Computed values

| Crystal | Space group | Case | Theory | Remark | Result | lab value |
|---|---|---|---|---|---|---|
| W6PtRh | P4/mmm, #123 | under 4.5 GPa pressure | MACE-MPA-0 (machine-learned potential) | - | volume 15.4 Å³/atom | - |
| beta-tungsten trioxide | Pbcn, #60 | uniaxially strained by +3.6% along [001] | r2SCAN | - | volume 13.7 Å³/atom | unstrained WO3 (P21/c): volume = 13.24 Å³/atom (diffraction) |
| LiO3 | Imm2 | +3.6% shear strain between [010] and [100] | r2SCAN | - | mean distance to the nearest neighbour 1.529 Å; shortest distance from Li to its first shell of neighbours 2.063 Å; longest distance from Li to its first shell of neighbours 2.221 Å | - |
| Bi2O2Se | I4/mmm | +2.25% shear strain between [001] and [100] | LAK | doubtful | hole mass (harmonic mean over directions) 0.573 m_e | unstrained Bi2O2Se (I4/mmm): hole mass = 0.3 m_e (single crystal, transverse, ARPES) |
| TiMoS3Se | R3m, #160 | - | BEEF-vdW | - | volume 20.8 Å³/atom | - |
| HgB2C8N8 | P-3m1, #164 | under 1 GPa pressure | HSE06+BSE | - | binding energy of the lowest direct exciton 1.823 eV; refractive index at 589 nm with excitons 1.661 | - |
| scandium oxide (Sc2O3) | P63mc, #186 | under 12 GPa pressure | mBEEF | - | median energy of the optical transitions 7.720 eV | - |
| SrRhIrGe2 | I-4m2, #119 | (110) in-plane biaxial strain of +0.5% | PBEsol+DMFT | - | largest lasting moment of a d shell in the paramagnet 0.033 μB; largest instantaneous moment of a d shell 1.154 μB; mass enhancement of the quasiparticles 1.024 | - |